First-principles data

Q: What does rVV10 give for SnB2O3H2 (space group P31m) (on the lattice of SnB2O3F2)?
A: The lowest Γ-point phonon frequency excluding acoustic modes (imaginary reported as negative) is 127.9 cm^-1.

Q: What does PET-OMat-S (machine-learned potential) give for MgCd2Se2Te (space group Imm2)?
A: The cell volume per atom is 31.1 Å3/atom.

Task: estimate the PBEsol result for Ca5VO6 (space group C2/m) (+1% uniaxial deformation along [010]) (remark: not the ground state).
Answer: calculated bandgap energy 0.34 eV

Task: estimate the PET-OMat-S (machine-learned potential) result for Y2Rh2Cu (space group Immm).
Answer: cell volume per atom 19.6 Å3/atom

Task: estimate the GW (G0W0@PBEsol) result for ordered Mg0.5Hg0.5S (space group C2/m) (with the lattice vectors of MgHgSe2).
Answer: calculated bandgap energy 2.59 eV

Q: What does TASK give for ordered Sc0.4Al0.6N (space group Imm2)?
A: The calculated bandgap energy is 3.72 eV.

Q: What does PBEsol give for Ga4AlBN6 (space group R3)?
A: The aggregate shear-wave velocity V_S is 4.775 km s⁻¹ and the θ_D from the mean sound velocity is 729.0 K.

Q: What does AM05 give for RbBaP (space group P63/mmc)?
A: The cell volume per atom is 32.3 Å3/atom.

Task: estimate the HSEsol result for AuPdIn2 (space group Pm).
Answer: calculated bandgap energy 0.00 eV

Q: What does PBEsol give for PbGaAlS4 (space group P4/nbm)?
A: The direction-averaged hole mass m_h (harmonic mean) is 0.414 m_0, the modulus of rigidity (Hill average) is 23.14 GPa, the E_Hill is 58.80 GPa, the stiffness matrix element C11 is 66.20 GPa and the stiffness matrix element C12 is 28.51 GPa.

Task: estimate the PET-OMat-S (machine-learned potential) result for Ti3Cu2Zn (space group P4/mmm).
Answer: K_0 116 GPa

Task: estimate the PBEsol result for Al2In2P3Sb (space group Pmm2).
Answer: modulus of rigidity (Hill average) 33.62 GPa, E_Hill 86.46 GPa, max. Γ phonon freq. (computed cell) 390.6 cm^-1, ΔH_mix relative to In4P3Sb (Pmm2) and Al4P3Sb (Pmm2) 13.64 meV/atom, VRH Poisson's ratio 0.286 and Vickers hardness (empirical model) 5.077 GPa

Q: What does PBEsol give for SrMg2Zr3N6 (space group C2/m)?
A: The cell volume per atom is 12.5 Å3/atom.

Q: What does PBEsol give for ScZnAg2 (space group P4mm) (on the lattice of ScAuAg2)?
A: The in-plane ρλ product is 12.02 10⁻¹⁶ Ω m² and the product of resistivity and electron mean free path along the c direction is 10.43 10⁻¹⁶ Ω m².

Q: What does HISS+SOC give for VPd2Au (space group P4/mmm) (+0.75% uniaxial deformation along [100])?
A: The calculated bandgap energy is 0.00 eV.

Q: What does PET-MAD-S 1.6 (machine-learned potential) give for Ca4Te3O (space group Pm-3m)?
A: The cell volume per atom is 28.8 Å3/atom.

Q: What does PBEsol give for GaPS2Se2 (space group C2)?
A: The lowest Γ-point phonon frequency excluding acoustic modes (imaginary reported as negative) is 53.68 cm^-1, the one-third of the trace of the high-frequency dielectric tensor is 6.878, the average lattice thermal conductivity at 300 K is 2.670 W m-1 K-1, the Tr(κ_L)/3 at 300 K with zero isotopic mass variance is 2.716 W m-1 K-1 and the direction-averaged n(0) is 2.623.

As measured, unstrained AlB2 (hexagonal AlB2-type, P6/mmm) has a highest zone-centre phonon of 980 cm⁻¹ (Raman scattering).
Task: estimate the LDA result for AlB2 (space group P6/mmm) (+1.2% uniaxial strain along [11-20]) (remark: without LO-TO splitting).
Answer: top zone-centre optical mode 994 cm^-1

Q: What does SevenNet-l3i5 (machine-learned potential) give for NbCr2C2 (space group R-3m) (uniaxial strain ∥ [1-100]: +1.5%, transverse dimensions constant)?
A: The strain energy is 2.576 meV/atom and the uniaxial stress (tension positive) is 5.113 GPa.

Q: What does r2SCAN+D3(BJ)-ATM give for ZrTi3N4O2 (space group Amm2) (remark: doubtful)?
A: The direction-averaged hole mass m_h (harmonic mean) is 0.528 m_0.

Task: estimate the PET-OMat-S+D3(BJ) (machine-learned potential) result for K2CdSnS4 (space group I-4).
Answer: ΔH_f -0.96 eV atom⁻¹

Q: What does PBEsol give for MgGa2Se4 (space group P-42m)?
A: The electron band mass is 0.15 m_0.

Task: estimate the r²SCAN result for Li2MgZnN2 (space group R3m) (+1.5% [11-20]/[1-100] shear strain).
Answer: lowest Γ-point phonon frequency excluding acoustic modes (imaginary reported as negative) 201.5 cm^-1, one-third of the trace of the high-frequency dielectric tensor 5.318 and direction-averaged n(0) 2.306

Q: What does WC give for Nb3Zn (space group Pm-3n)?
A: The density of states N(E) averaged over approximately E_F ± 0.2 eV is 1.389 states/eV per atom.

Task: estimate the PET-OMat-S+D3(BJ) (machine-learned potential) result for InAl2S3 (space group C2/m).
Answer: K_0 26 GPa

Q: What does PBEsol give for InPtPd2 (space group P4/mmm)?
A: The K_0 is 191 GPa.

Q: What does Stillinger-Weber (force field) give for CdHg4SeTe4 (space group R3m) (remark: without LO-TO splitting)?
A: The top zone-centre optical mode is 218 cm^-1.

Task: estimate the PBEsol+D3(BJ) result for Ag3SO4F (space group P-43m) (P = 16 GPa).
Answer: lowest Γ-point phonon frequency excluding acoustic modes (imaginary reported as negative) -75.71 cm^-1

Task: estimate the HSE06 result for In3Al2P4Sb (space group R3m).
Answer: cell volume per atom 25.1 Å3/atom

Q: What does MACE-MPA-0 (machine-learned potential) give for NbMn4Cd (space group F-43m)?
A: The modulus of rigidity (Hill average) is 61.50 GPa, the E_Hill is 163.1 GPa, the stiffness matrix element C11 is 232.6 GPa, the stiffness matrix element C12 is 118.0 GPa, the stiffness matrix element C44 is 64.50 GPa and the VRH Poisson's ratio is 0.326.

Q: What does PBEsol+SOC give for NaPrSe2 (space group R-3m)?
A: The density of states N(E) averaged over approximately E_F ± 0.2 eV is 1.738 states/eV per atom, the highest spin magnetic moment among all atomic sites is 1.883 μ_B and the highest atom-resolved orbital moment m_L in absolute value is 1.801 μ_B.

Q: What does rVV10 give for BiSbSeTe2 (space group C2/m)?
A: The ΔH_f is -0.24 eV atom⁻¹.